We ran r2SCAN on the lithium thallium oxide LiTlO₂ (I4₁/amd, #141) and found that its average volume per atom is 12 Å³ per atom.

Experimentally, K3AuO (Pm-3m) has a volume of 28.78 Å³/atom (diffraction). We ran PBEsol on the potassium gold oxide K₃AuO (Pm-3m, #221) and found that its average volume per atom is 28 Å³ per atom.

When ScAl2GaN4 (R-3m) is calculated with PET-OMat-S (machine-learned potential), the average volume per atom is 10 Å³ per atom.

As measured, unstrained Ag (Fm-3m) has a volume of 17.05 Å³/atom (293 K, diffraction). When Ag (under biaxial strain of +1.5% in the (001) plane) is calculated with r2SCAN, the average volume per atom is 17 Å³ per atom.

Experiment gives unstrained CaS (Fm-3m) a volume of 23.03 Å³/atom (diffraction). When rock-salt CaS (Fm-3m, #225) (under biaxial strain of -0.75% in the (001) plane) is calculated with PET-OMAD-S+D3(BJ) (machine-learned potential), the average volume per atom is 21 Å³ per atom.

We ran PBE on InBP₂ (R3m, #160) and found that its average volume per atom is 19 Å³ per atom.

Experimentally, NaCuO2 (C2/m) has a volume of 11.45 Å³/atom (diffraction). When the sodium copper oxide NaCuO₂ (C2/m, #12) is calculated with PBEsol+U, the average volume per atom is 11 Å³ per atom.

When Ir (Fm-3m) at ambient pressure is measured, the volume is 14.15 Å³/atom (diffraction). When Ir (5 GPa) is calculated with GFN1-xTB (tight binding), the average volume per atom is 15 Å³ per atom.

Experiment gives Li2O (Fm-3m) at ambient pressure a volume of 8.26 Å³/atom (diffraction). We ran LDA on alpha-Li₂O (8 GPa) and found that its average volume per atom is 7 Å³ per atom.

We ran PBEsol on intermetallic Ta₂Be (I4/mcm, #140) and found that its average volume per atom is 14 Å³ per atom.

When RuTi (Pm-3m) is measured, the volume is 14.42 Å³/atom (diffraction). We ran PW91 on B2 RuTi (Pm-3m, #221) and found that its average volume per atom is 15 Å³ per atom.

When BAlNP (Pmm2, #25) is calculated with PBEsol, the average volume per atom is 11 Å³ per atom.

In experiments on PdGa (P213), the volume is 14.68 Å³/atom (295 K, diffraction). We ran PBEsol on FeSi-type PdGa and found that its average volume per atom is 15 Å³ per atom.

Measurements on KYS2 (R-3m) find a volume of 25.54 Å³/atom (293 K, diffraction). When the potassium yttrium sulfide KYS₂ (R-3m, #166) is calculated with PBE, the average volume per atom is 26 Å³ per atom.

We ran SevenNet-0 (machine-learned potential) on Hf₂CP (P-3m1, #164) and found that its average volume per atom is 15 Å³ per atom.

When the zinc cadmium selenide ZnCd₃Se₄ (P-43m, #215) is calculated with PET-OMAD-S (machine-learned potential), the average volume per atom is 27 Å³ per atom.

As measured, unstrained MgS (Fm-3m) has a volume of 17.61 Å³/atom (diffraction). We ran PBE+D3(BJ) on rock-salt MgS (Fm-3m) (-1% biaxial strain in the (001) plane) and found that its average volume per atom is 17 Å³ per atom.

We ran r2SCAN on LaIn3 (Pm-3m) and found that its average volume per atom is 27 Å³ per atom.

In the lab, unstrained Ca (Fm-3m) shows a volume of 43.34 Å³/atom (diffraction). When α-Ca (under biaxial strain of -1.5% in the (001) plane) is calculated with r2SCAN, the average volume per atom is 43 Å³ per atom.

We ran PBEsol on NaZnAs (F-43m) and found that its average volume per atom is 20 Å³ per atom.

We ran AM05 on intermetallic Li₃La (Pm-3m, #221) and found that its average volume per atom is 27 Å³ per atom.

We ran PET-OMAD-S (machine-learned potential) on the magnesium bismuth antimonide Mg₆BiSb₃ (Cm, #8) and found that its average volume per atom is 26 Å³ per atom.

We ran r2SCAN on Ge₃Si (P-4m2, #115) and found that its average volume per atom is 22 Å³ per atom.

In experiments on unstrained HfPtSi (Pnma), the volume is 15.91 Å³/atom (diffraction). When HfPtSi (F-43m) (+0.75% biaxial strain in the (111) plane) is calculated with vdW-DF-cx, the average volume per atom is 19 Å³ per atom.